Calculated properties

[HSE06+D3] AlGa7Te2Se6 (space group P3m1, no. 156), under 4 GPa pressure: theoretical lowest direct band-gap energy E_dir = 1.657 eV
[r²SCAN] BaSrTi2O6 (BST50) (space group Fm-3m, no. 225): theoretical lowest direct band-gap energy E_dir = 2.187 eV; vs experimental value: BaSrTi2O6 (alloy, Pm-3m): smallest direct gap = 3.96 eV (film, optical transmittance)
[HSE] Rb2Ga2As2O (space group C2/m): theoretical lowest direct band-gap energy E_dir = 1.896 eV, median energy of optical transitions = 5.272 eV
[HSEsol] K3SeO4F (space group P-43m, no. 215), fixed K3TeO4F cell: theoretical lowest direct band-gap energy E_dir = 5.897 eV
[M11] C8H10N2O6 (space group P1, no. 1): theoretical lowest direct band-gap energy E_dir = 9.943 eV
[HSE] Cd3Pb5O8 (space group Cm): theoretical lowest direct band-gap energy E_dir = 2.593 eV
[ωB97X] Ba2SeH2 (space group I4/mmm, no. 139), under uniaxial strain of -0.8% in the [100] direction: theoretical lowest direct band-gap energy E_dir = 7.605 eV
[rev-vdW-DF2] C28H14I2N4 (space group P-1, no. 2) (remark: doubtful: the gap is so narrow that the bands may be crossed or inverted): theoretical lowest direct band-gap energy E_dir = 0.161 eV